First-principles data

With DFT (LDA), we obtain for Ir₃Sc₂Y (space group P4/mmm, tetragonal) a theoretical energy gap of 0.0 eV. With DFT-PBEsol, we obtain for a (010)-oriented surface of AuK₅Cl₄ (space group C2/m, monoclinic) (d_slab = 6.7 Å) a theoretical direct gap E_g,dir of 3.199 eV. With DFT-HSE06, we obtain for Rb6TaNbSe6Te2 (space group Cm) a mean bond length at the Nb site for 4-fold coordination of 2.455 Å and a mean bond length at the Ta site for 4-fold coordination of 2.455 Å. Calculations on PtRh₂IrCa₄Si₄ (space group Pm, monoclinic) with DFT (LDA) (remark: doubtful: it includes the strain energy of another functional's geometry) yield a formation energy referenced to the P21/m phases of Ca₂PtRhSi₂ and Ca₂IrRhSi₂ of -0.605 meV atom⁻¹. With WC, we obtain for a neutral vacancy on the Sb sublattice (next to 4 Sc, 4 Y and 1 Zr) in ZrSc₂YSb₂ (space group I4mm, tetragonal) (supercell of 30 atoms) a density of states N(E) averaged over approximately E_F ± 0.4 eV of 1.145 states/eV per atom. With vdW-DF2, we obtain for a neutral Ti-on-Nb antisite in TiNbGaC (space group P63mc) (32-atom cell) a density of states N(E) averaged over approximately E_F ± 0.4 eV of 0.365 states/eV per atom. With DFT (LDA), we obtain for As on the Te site (next to 5 Ba and 1 Sr) in ordered Ba₀.₈Sr₀.₂Te (space group Fmmm, orthorhombic) (sublattice concentration 1/15) a theoretical maximum gap around the Fermi energy of 1.226 eV and a theoretical energy separation between the highest filled and lowest empty states of 0.000 eV. With PET-OMat-S (machine-learned potential), we obtain for a neutral vacancy on the Co sublattice in AuCo₂Se₄ (space group I4₁/amd, tetragonal) (28-atom supercell, referenced to the pure elements) a formation energy E_f of 2.0 eV. Calculations on Ge₇S₃Se₄ (space group Cm, monoclinic) with optB88-vdW yield a theoretical maximum gap around the Fermi energy of 0.303 eV and a theoretical energy separation between the highest filled and lowest empty states of 0.303 eV. With HISS, we obtain for a (101)-oriented surface of PtMo₄Ta₅ (space group P4/mmm, tetragonal) (d_slab = 6.3 Å) (remark: doubtful) a density of states N(E) averaged over approximately E_F ± 0.2 eV of 0.563 states/eV per atom. Calculations on a (100)-oriented surface of IrRuO₄ (space group I4₁md, tetragonal) (d_slab = 9.5 Å) with DFT-r2SCAN yield a density of states N(E) averaged over approximately E_F ± 0.2 eV of 0.597 states/eV per atom. With DFT-r2SCAN, we obtain for a (0001)-oriented surface of Mo₄Ti (space group R3̄m, rhombohedral) (d_slab = 18.1 Å) a density of states N(E) averaged over approximately E_F ± 0.2 eV of 0.611 states/eV per atom. With DFT-HSE06, we obtain for a (112̄0)-oriented surface of RhCoLa₂O₆ (space group R3̄, rhombohedral) (d_slab = 11.2 Å) a CBM depth below vacuum of 4.3 eV. Calculations on AlAuS₂ (space group Ibam, orthorhombic) with HSE06+D3 yield a G_VRH of 15.17 GPa, a Hill-averaged Young's modulus of 37.75 GPa and a Poisson's ratio (Voigt–Reuss–Hill average) of 0.244. With PBEsol+DMFT, we obtain for a neutral Mn vacancy in YMn2Al5 (space group I4/mmm) (32-atom cell) a maximum PM-phase persistent d-shell moment of 2.848 μB and a largest instantaneous d-shell magnetic moment of 3.166 μB. With AM05, we obtain for In on the Ge site (next to 2 Ge and 2 Si) in GeSi₂ (space group Fmmm, orthorhombic) (sublattice concentration 1/12) (remark: doubtful: it includes the strain energy of another functional's geometry) a substitutional energy of 0.9 eV. With DFT-PBEsol, we obtain for Re on the Ta site in α-Ta₂SrO₆ (sublattice concentration 1/8) a total spin moment per cell of 2 μB. With DFT-HSE06, we obtain for ordered Cs₀.₇₅Rb₀.₂₅AuO (space group Imm2, orthorhombic) a compression modulus of 25 GPa. With DFT-r2SCAN, we obtain for the (11-20) surface of Li6AsSb (space group P-6m2) (9.0 Å film) an E_surf of 0.6 J/m². Calculations on a (110)-oriented surface of ZnLiNaSe₂ (space group C2/m, monoclinic) (d_slab = 15.2 Å) with DFT-HSE06 yield a CBM depth below vacuum of 3.0 eV. Calculations on CuZnRh₂Ti₂ (space group C2/m, monoclinic) with DFT-r2SCAN yield a volume of 15 Å³ per atom. With DFT-PBEsol, we obtain for ReLi₅N₄ (space group Pmmn, orthorhombic) a theoretical energy gap of 2.9 eV. Calculations on SnHfSr₂Ba₂S₈ (space group Pm, monoclinic) with WC (remark: doubtful) yield a hole conductivity effective mass (directional harmonic mean) of 0.856 m_0. Calculations on La substituting for Ta in TaMoN (space group P4/nmm) (1 in 8) with DFT-PBEsol yield a density of states N(E) averaged over approximately E_F ± 0.4 eV of 0.298 states/eV per atom. With DFT (LDA), we obtain for WIr2Pd (space group P-6m2) (under +0.75% of biaxial strain in the (0001) plane) a density of states N(E) averaged over approximately E_F ± 0.4 eV of 0.764 states/eV per atom. Calculations on a (112̄0)-oriented surface of MoCrCN (space group P3̄m1, trigonal) (d_slab = 5.5 Å) with PBEsol+DMFT yield a maximum PM-phase persistent d-shell moment of 1.501 μB and a largest instantaneous d-shell magnetic moment of 2.387 μB. With DFT-HSE06, we obtain for Pb substituting for Hg in HgO (space group P3221) (1 in 12) a theoretical maximum gap around the Fermi energy of 1.852 eV and a theoretical energy separation between the highest filled and lowest empty states of 1.852 eV. In the lab, undoped HgO (Pnma) shows a band gap of 1.9 eV (powder). With SG4, we obtain for a sheet of Hf3Ta2S2Se8 (space group Cm) (2 layers) a work function of 5.1 eV. Calculations on Nb on the W site (7-fold site) in W₂MoO₈ (space group Amm2, orthorhombic) (sublattice concentration 1/6) with PBEsol+DMFT yield a maximum PM-phase persistent d-shell moment of 0.182 μB and a largest instantaneous d-shell magnetic moment of 1.600 μB. With DFT-PBEsol, we obtain for Sb on the Sn site in BiSn₂Ag (space group P2₁/m, monoclinic) (sublattice concentration 1/12) a substitutional energy of 0.2 eV. With DFT-HSE06, we obtain for As on the Ti site in delta′-Ti₂N (sublattice concentration 1/20) a density of states N(E) averaged over approximately E_F ± 0.4 eV of 0.330 states/eV per atom. Calculations on a neutral vacancy on the O sublattice (2-fold site) in FeCsS₂O₈ (space group P3̄, trigonal) (supercell of 36 atoms) with DFT-HSE06 (remark: not the ground state) yield an avg. 1NN radial relaxation around the defect (+ outward, − inward) of -0.282 Å and a largest displacement magnitude among host-lattice atoms of 0.453 Å.